Formula & Space group & System & Functional & Remark & Calculated band gap [eV] & experiment \\
\hline
ordered In$_{0.5}$Ga$_{0.5}$N & P3m1, No. 156 & (0001) in-plane biaxial strain of +1.5%, no out-of-plane cell relaxation & GW (G0W0@PBE) & - & 0.99 & In0.5Ga0.5N (alloy, wurtzite, P63mc): band gap 1.75 eV (film, 295 K, optical absorption) \\
PbZnSSe & P-6m2 & - & HSE06 & - & 0.00 & - \\
Cu2O & Pn-3m & -1.5% uniaxial strain along [111] & HSE06 & - & 2.06 & unstrained Cu2O (cubic, Pn-3m): band gap 2.17 eV (298 K) \\
InBNP & P3m1, No. 156 & in the GaBNP lattice & LDA & - & 0.28 & - \\
ordered InP$_{0.875}$As$_{0.125}$ & Cm, No. 8 & - & HSE06@PBE & - & 1.12 & - \\
cubic tricobalt tetroxide & - & - & HSE03 & - & 2.88 & - \\
inverse perovskite Ti$_3$InN & - & - & PBE & - & 0.00 & - \\
SiSe2 & P-3m1 & - & PBE+D3(BJ) & - & 0.33 & SiSe2 (phase not stated): band gap 2.4 eV \\
ordered Sn$_{0.5}$Ge$_{0.5}$ & P6$_3$mc, No. 186 & - & HSEsol & doubtful: the step to a band edge, which was taken from another method's bands, may not hold here & 0.00 & - \\
Y2C2N4O & C2/c & - & HSE06@PBE & - & 4.82 & - \\
SnCuS$_2$ & P4mm, No. 99 & at a pressure of 2 GPa & r²SCAN+rVV10 & - & 0.00 & - \\
AlYO$_3$ & P3m1, No. 156 & (0001) in-plane biaxial strain of +2%, no out-of-plane cell relaxation & GW (G0W0@PBE) & - & 4.13 & - \\
Hf$_3$GeO$_8$ & P$\bar{4}$m2, No. 115 & - & PBE & doubtful & 1.08 & - \\
AgPO3 & R3m & - & r2SCAN & - & 1.68 & - \\
Hf$_2$VN$_3$ & I4/mmm, No. 139 & in the Hf$_2$ZrN$_3$ lattice & PBE & - & 0.00 & - \\
NiCu$_2$Al & F$\bar{4}$3m, No. 216 & at a pressure of 6 GPa & rVV10 & - & 0.00 & - \\
Mn$_3$Fe$_5$ & Cmm2, No. 35 & - & LDA (VWN) & - & 0.00 & - \\
ordered Mg$_{0.5}$Zn$_{0.5}$O & P3m1, No. 156 & - & LDA & - & 1.95 & Mg0.5Zn0.5O (alloy): band gap 4.5 eV (film) \\
GdRu2Ge2 & I4/mmm & - & LDA+SOC & - & 0.00 & - \\
Sn$_3$Ge$_2$Si & Cm, No. 8 & - & vdW-DF-cx & - & 0.00 & - \\
wurtzite zinc sulphide & P6$_3$mc, No. 186 & - & GW (G0W0@PBE) & - & 3.40 & band gap 3.89 eV (2H) \\
TiSiO$_4$ (titanium orthosilicate) & Cmmm, No. 65 & - & GW (G0W0@PBE) & - & 2.79 & - \\
cubic perovskite LAO & - & under uniaxial strain of +1.5% in the [110] direction & WC & - & 3.23 & unstrained LaAlO3 (perovskite, R-3c): band gap 5.6 eV \\
GaTe (gallium(II) telluride) & - & two-dimensional structure & PBE0@PBE & - & 2.75 & - \\